orthorhombic C3H3BrO2 (space group Cmc2_1, No. 36) (external pressure of 3 GPa) was studied in rVV10, where its onset of strong absorption (10 per μm) equals 2.632 eV, its reflectance at 589 nm equals 16.57 %, its refractive index at 589 nm equals 2.373, its extinction coefficient at 589 nm equals 0.000, its refractive index at 193 nm equals 1.657 and its extinction coefficient at 193 nm equals 0.387.

monoclinic Pt2Ni3B2 (space group C2/m, No. 12) (external pressure of 4.5 GPa) was studied in DFT-r2SCAN, where its density of states within about 0.2 eV of the Fermi level equals 0.446 states/eV per atom.

trigonal SnPdTe3Se (space group P3m1, No. 156) was studied in r2SCAN+rVV10, where its density of states within about 0.2 eV of the Fermi level equals 0.385 states/eV per atom.

cubic radium oxide (space group F-43m, No. 216) was studied in DFT-PBEsol, where its bulk modulus equals 49 GPa.

Within revM06, tetragonal NdSCl (space group P4/nmm, No. 129) is found to have a calculated band gap of 3.27 eV.

Within DFT-PBEsol, ScPt2Ga7 (space group I4/mmm) (+2.4% biaxial strain in the (110) plane, other dimensions held) is found to have a density of states within about 0.2 eV of the Fermi level of 0.289 states/eV per atom and a mean in-plane stress, positive in tension of 5.268 GPa.

Within r2SCANh, orthorhombic Zr2N2Te (space group Immm, No. 71) (+1% isotropic strain within the (001) plane) is found to have a calculated smallest direct gap of 1.349 eV and a median energy of the optical transitions of 4.913 eV.

monoclinic TiWNi2Si2 (space group P2_1/m, No. 11) (external pressure of 7.5 GPa) was studied in DFT-PBEsol, where its volume equals 12.2 Å³/atom.

Within DFT-PBEsol, cubic Ta3Os (space group Pm-3n, No. 223) is found to have a density of states within about 0.2 eV of the Fermi level of 0.579 states/eV per atom, a shear modulus (Hill average) of 118.1 GPa, a Young's modulus (Hill average) of 308.9 GPa, an elastic constant C11 of 515.8 GPa, an elastic constant C12 of 144.3 GPa and an elastic constant C44 of 86.50 GPa.

Within DFT-PBEsol, tetragonal FeCo2Pd (space group P4/mmm, No. 123) is found to have a volume of 11.8 Å³/atom.

trigonal Au2Cu7Sn3 (space group P3m1, No. 156) (using the Ni2Cu7Sn3 cell parameters) was studied in TM, where its density of states within about 0.4 eV of the Fermi level equals 0.204 states/eV per atom.

Within DFT-r2SCAN, tetragonal Ti2Co4ZnAl (space group P4/mmm, No. 123) is found to have a formation energy of -0.36 eV/atom.

trigonal ZrTaC2 (space group P-3m1, No. 164) was studied in HSEsol, where its density of states within about 0.4 eV of the Fermi level equals 0.196 states/eV per atom, its shear modulus (Hill average) equals 225.8 GPa, its Young's modulus (Hill average) equals 542.3 GPa, its elastic constant C11 equals 591.1 GPa, its elastic constant C12 equals 146.5 GPa and its elastic constant C13 equals 169.1 GPa.

Within BLYP, rhombohedral CsOsBr6 (space group R-3m, No. 166) (external pressure of 1 GPa) is found to have a volume of 37.4 Å³/atom.

Within HSE12s, Mn3Fe2IrSi6 (space group C2/m) is found to have a calculated band gap of 0.00 eV.

tetragonal Hg2GeTe4 (space group I-42m, No. 121) was studied in DFT-HSE06, where its formation energy equals -0.18 eV/atom.

tetragonal In2Al3As4Sb (space group I-4m2, No. 119) was studied in B1WC, where its calculated band gap equals 1.42 eV.

Within DFT-PBEsol, orthorhombic Zr3Sc3Rh4In6 (space group Amm2, No. 38) (external pressure of 4 GPa) is found to have a density of states within about 0.4 eV of the Fermi level of 0.574 states/eV per atom.

Within PET-OMAD-S (machine-learned potential), rhombohedral AlInSe2 (space group R3m, No. 160) is found to have a formation energy of -0.61 eV/atom.

monoclinic BaCdIn (space group C2/m, No. 12) was studied in DFT-r2SCAN, where its calculated band gap equals 0.00 eV.

Ga2S3 (space group I41md) (+2% uniaxial strain along [001]) was studied in DFT-r2SCAN, where its volume equals 24.8 Å³/atom. When unstrained Ga2S3 (Cc) is measured, the volume is 21.34 Å³/atom (294 K, diffraction).

rhombohedral Al6GaP4As3 (space group R3m, No. 160) (-0.8% isotropic strain within the (0001) plane) was studied in DFT-r2SCAN, where its hole mass (harmonic mean over directions) equals 0.318 m_e, its energy relative to the unstrained cell equals 1.700 meV/atom and its mean in-plane stress, positive in tension equals -1.576 GPa.

Within DFT-r2SCAN, orthorhombic Ag3NbS2Se2 (space group Cmm2, No. 35) is found to have a volume of 28.6 Å³/atom.

SnBiTe3 (space group P21/m) was studied in PET-MAD-S 1.6 (machine-learned potential), where its lowest optical phonon at the zone centre (negative if imaginary) equals 33.07 cm⁻¹.

hexagonal ReVS2Se2 (space group P-6m2, No. 187) was studied in vdW-DF-cx, where its magnetic moment equals 0.00 μB/atom.

C2H7N3O2 (space group P-1) (at 2 GPa) was studied in HSE06+D3(BJ), where its calculated band gap equals 5.10 eV.

Within rVV10, monoclinic RuCuAl4 (space group C2/m, No. 12) is found to have a density of states within about 0.2 eV of the Fermi level of 0.226 states/eV per atom.

RbGeCl3 (space group Cmcm) was studied in DFT-PBEsol, where its volume equals 26.6 Å³/atom. As measured, RbGeCl3 (P21/m) has a volume of 30.86 Å³/atom (diffraction).

orthorhombic V15Ta (space group Cmmm, No. 65) was studied in PET-OMat-S (machine-learned potential), where its lowest optical phonon at the zone centre (negative if imaginary) equals 77.59 cm⁻¹.

rhombohedral Mg4PdPt2 (space group R-3m, No. 166) was studied in MACE-MPA-0 (machine-learned potential), where its formation energy equals -0.75 eV/atom.

L12-ordered Cu3Ag was studied in DFT-HSE06, where its volume equals 13.5 Å³/atom.

Within MACE-MPA-0 (machine-learned potential), triclinic Zr6RuC (space group P-1, No. 2) is found to have a formation energy of -0.29 eV/atom.